Simulation summary

Crystal	Space group	System	Functional	Remark	Result	measured
Ti3Pd	Pm-3n	-	MS2	-	D(E) averaged from about 0.2 eV below to about 0.2 eV above EF 1.322 states/eV per atom	-
MoPtAl2	P4/mmm	-	TM	-	D(E) averaged from about 0.2 eV below to about 0.2 eV above EF 0.660 states/eV per atom; mean magnitude of the group velocity on the Fermi surface 3.595 10⁵ m/s	-
Hf2CS	R-3m	-	DFT-PBEsol	-	D(E) averaged from about 0.2 eV below to about 0.2 eV above EF 0.323 states/eV per atom; mean magnitude of the group velocity on the Fermi surface 4.452 10⁵ m/s; G_VRH 106.1 GPa; polycrystalline Young's modulus (Hill) 265.4 GPa; C11 323.1 GPa; C12 102.2 GPa	-
TiCu2Al	Fm-3m	+2% biaxial strain in the (110) plane, other dimensions held	DFT-PBEsol	-	D(E) averaged from about 0.2 eV below to about 0.2 eV above EF 0.441 states/eV per atom; mean magnitude of the group velocity on the Fermi surface 4.808 10⁵ m/s; energy relative to the unstrained structure 11.08 meV per atom; average in-plane stress (tensile positive) 6.385 GPa	-
ErRh2PtB	P4/mmm	-	DFT-HSE06	-	D(E) averaged from about 0.2 eV below to about 0.2 eV above EF 0.038 states/eV per atom; spin polarization near EF -1.53 %; largest single-site spin moment (m_max) 3.006 μB	-
TaWMo2N4	P-3m1	at 12 GPa	vdW-DF2	-	D(E) averaged from about 0.2 eV below to about 0.2 eV above EF 0.328 states/eV per atom	-
NiCuIn4	P4/mmm	on the lattice of NiAgIn4	rMS-RPBEl	-	D(E) averaged from about 0.2 eV below to about 0.2 eV above EF 0.390 states/eV per atom	-
YTaAs	I4/mmm	+0.75% biaxial strain in the (001) plane	DFT-r2SCAN	-	D(E) averaged from about 0.2 eV below to about 0.2 eV above EF 0.570 states/eV per atom; energy relative to the unstrained structure 1.986 meV per atom; average in-plane stress (tensile positive) 2.017 GPa	-
LaY2Cd	Pmm2	-	MS-PBEl	-	D(E) averaged from about 0.2 eV below to about 0.2 eV above EF 1.155 states/eV per atom; mean magnitude of the group velocity on the Fermi surface 2.372 10⁵ m/s	-
HfGaSi	Imma	-	DFT-PBEsol	-	D(E) averaged from about 0.2 eV below to about 0.2 eV above EF 0.578 states/eV per atom; G_VRH 33.06 GPa; polycrystalline Young's modulus (Hill) 91.19 GPa; Drude plasma energy ħω_p averaged over directions 5.599 eV; direction-averaged ρλ 9.315 10⁻¹⁶ Ω m²; Hill-averaged Poisson ratio 0.379	-
Sc2As	P4/nmm	-	optB86b-vdW	-	D(E) averaged from about 0.2 eV below to about 0.2 eV above EF 0.783 states/eV per atom	-
TiCd2	P4/nmm	-	DFT-HSE06	doubtful	D(E) averaged from about 0.2 eV below to about 0.2 eV above EF 0.428 states/eV per atom	-
LaFeGe3	I4mm	-0.75% biaxial strain in the (001) plane	DFT-PBEsol	-	D(E) averaged from about 0.2 eV below to about 0.2 eV above EF 0.484 states/eV per atom; energy relative to the unstrained structure 1.283 meV per atom; average in-plane stress (tensile positive) -1.559 GPa	-
ordered Sn0.4Si0.4Ge0.2	R3m	-2.4% uniaxial strain along [0001], other dimensions held	PBEsol+SOC	-	D(E) averaged from about 0.2 eV below to about 0.2 eV above EF 0.053 states/eV per atom	-
L12 CoPt3	-	+3.6% shear strain between [110] and [001]	r²SCAN+SOC	doubtful: the cells may be in different spin or electronic states, so their differences needn't come from the stated change	D(E) averaged from about 0.2 eV below to about 0.2 eV above EF 0.783 states/eV per atom; largest single-site spin moment (m_max) 2.261 μB; maximum absolute local orbital moment 0.067 μB	unstrained CoPt3 (Pm-3m): ordered moment 1.64 μB (for Co, polarized neutron diffraction)
AlCu	Cm	-	BEEF-vdW	-	D(E) averaged from about 0.2 eV below to about 0.2 eV above EF 0.233 states/eV per atom	-
MnIn2	P4/mmm	-	DFT-PBEsol	-	D(E) averaged from about 0.2 eV below to about 0.2 eV above EF 0.599 states/eV per atom; mean magnitude of the group velocity on the Fermi surface 4.659 10⁵ m/s; spin polarization near EF -21.50 %; G_VRH 47.55 GPa; polycrystalline Young's modulus (Hill) 118.7 GPa; C11 156.3 GPa	-
AgCu	P63/mmc	on the lattice of SnCu	TM	-	D(E) averaged from about 0.2 eV below to about 0.2 eV above EF 0.297 states/eV per atom; mean magnitude of the group velocity on the Fermi surface 7.800 10⁵ m/s	-
Y2SnN2	I4/mmm	-	AM05	-	D(E) averaged from about 0.2 eV below to about 0.2 eV above EF 0.159 states/eV per atom	-
AuSbAs2	I-42d	-	WC	-	D(E) averaged from about 0.2 eV below to about 0.2 eV above EF 0.236 states/eV per atom	-
MnHfN2	P3m1	-	LDA+SOC	-	D(E) averaged from about 0.2 eV below to about 0.2 eV above EF 0.800 states/eV per atom	-
TiRhAl2	P4/mmm	-	MS2	-	D(E) averaged from about 0.2 eV below to about 0.2 eV above EF 0.633 states/eV per atom; mean magnitude of the group velocity on the Fermi surface 3.572 10⁵ m/s	-
D019 WCo3	P63/mmc	-2% biaxial strain in the (0001) plane	PBEsol+SOC	-	D(E) averaged from about 0.2 eV below to about 0.2 eV above EF 0.849 states/eV per atom; largest single-site spin moment (m_max) 0.291 μB; maximum absolute local orbital moment 0.010 μB	-
InAu2Sb	Pm	-0.75% uniaxial strain along [010]	HSEsol+SOC	doubtful: it relaxed to a cell whose proportions differ from the given one's by over 8%	D(E) averaged from about 0.2 eV below to about 0.2 eV above EF 0.324 states/eV per atom; mean magnitude of the group velocity on the Fermi surface 10.11 10⁵ m/s; energy relative to the unstrained structure 0.156 meV per atom; uniaxial stress σ (positive in tension) -0.280 GPa	-